compound & space group & case & functional & remark & result & experiment \\
\hline
bare TiN(100) & - & reaction CF3C2H4SH → C3H4F3S* + H* (by S-H scission, with the H going to the surface's N), 1.16 nm² cell & rev-vdW-DF2//r²SCAN+rVV10 & not checked against measurements & reaction energy from the separated reactants to the adsorbed products -0.92 eV & - \\
cubic molybdenum (Mo) & Im-3m, cubic & (110) face, 15.6 Å slab model cut between planes separated by 2.23 Å, atomic positions optimized in a (1×1) cell & r²SCAN & - & vacuum work function 4.6 eV & work function = 4.95 eV ((110) face) \\
amorphous indium gallium zinc oxide with an atomic ratio of In:Ga:Zn = 4:2:3 & - & In atom (neighbours O at 2.07, 2.11, 2.12 and 2.13 Å; H at 1.89 Å; nearest metal In at 3.25 Å; 1.89 Å from the defect) at an O vacancy holding one H (charge +1; as H on metal; the missing O was bonded to 3 In and 1 Zn; nearest metals In at 2.1 Å, In at 2.3 Å, Zn at 2.4 Å, In at 2.7 Å and Zn at 3.1 Å) & HSE06 ΔSCF on r²SCAN geometries & not checked against measurements; a learned potential made the glass; without the cell's charged background, about 0.2 eV higher per unit of positive charge & core-electron binding energy shift ΔCEBE of In 3d from the In mean in the defect-free film -0.07 eV & - \\
polar o-ZrO2 co-doped on the cation sublattice with Ga (3.12%) and Ta (3.12%) & - & no applied stress, random alloy modelled by one Zr30GaTaO64 SQS, single-domain, axis convention: 1 the longest axis, 3 parallel to P on the fluorite-referenced branch & LDA & not checked against measurements & d33 -3.4 pm/V; d31 -1.7 pm/V; d32 -3.0 pm/V; d15 -2.6 pm/V; d24 10.0 pm/V; d33,f piezo coefficient of a clamped thin film (c-axis direction) -5.00 pm/V & - \\
free-standing GaS monolayer with an Sn adatom & - & - & r²SCAN+rVV10 & such values missed their lab check & (0/1-) level relative to the valence band maximum 2.58 eV; (0/1-) level's depth below the conduction band minimum 0.22 eV; vacuum-aligned ε(0/-1) -3.91 eV & - \\
monoclinic hafnium oxide & P2_1/c, monoclinic & complex formed by the oxygen self-interstitial and substitutional silicon on the hafnium site (O_i–Si_Hf), charge -1, spin 1/2, about C1 symmetry, nucleus: Hf with 8 O at 2.06 to 2.37 Å, 2.16 Å from the atom with the most spin & HSE06 & this charge is never the stable one; the isotropic part lacks core polarization & ¹⁷⁷Hf HFC principal value Aii (lowest in magnitude) -18.0 MHz; ¹⁷⁷Hf HFC principal value Aii (second largest in magnitude) -18.3 MHz; largest-magnitude principal value of the ¹⁷⁷Hf hyperfine tensor -19.8 MHz & - \\
the gas-phase dissociative electron attachment e⁻ + SbH2Br → SbHBr⁻ + H & - & - & r²SCAN-D4//ωB97X-D3(BJ) & not checked against measurements & thermodynamic threshold (T = 0 K) 1.00 eV & - \\
Al0.83Sc0.17N (wurtzite), Gd content 4.17% of cation sites & - & stress-free, Al38Sc8Gd2N48 SQS supercell, one configuration & r²SCAN+rVV10 & - & calculated density 3.649 g/cm3; effective polar phonon frequency (⊥ c) 622 cm-1; effective frequency of polar phonons polarized along c 535 cm-1 & - \\
solid CdF2 & Fm-3m & etch reaction CdF2(s) + Hhfac(g) → CdF(hfac)(g) + HF(g) & r²SCAN+rVV10 & - & overall reaction energy per atom removed 2.86 eV & - \\
[Ru(C6H4O2)(OH)(H2O)3] in aqueous solution & - & octahedral, doublet, ligand bound by 2 phenolic O; ligand, in any protonation state: catecholate & B3LYP-D4/C-PCM with no outer waters & - & shortest bond length from Ru to the ligand's phenolic O 1.960 Å; longest bond length from Ru to the ligand's phenolic O 2.033 Å; r(Ru-OH) 1.954 Å; shortest Ru–Ow bond distance 2.149 Å; Ru–H2O bond length (max) 2.173 Å & - \\
missing O atom with F added, near the boundary of amorphous SiO2 on amorphous InGaZnO4 (model 2) & - & z = 0.5 Å into amorphous SiO2, with z = 0 at interface 2 & r²SCAN & one site in one model; shallow levels aren't counted; includes a wider rearrangement of the stack & charge state stable throughout the band gap of amorphous InGaZnO4 1 e & - \\
cubic trimolybdenum silicide (Mo3Si) & Pm-3n, cubic & (210) face, outer planes as cut: Si/Mo/Mo4Si/Mo at depths of 0.0/0.5/1.1/1.6 Å & r²SCAN+rVV10//rev-vdW-DF2 & not checked against measurements & vacuum work function 4.6 eV & - \\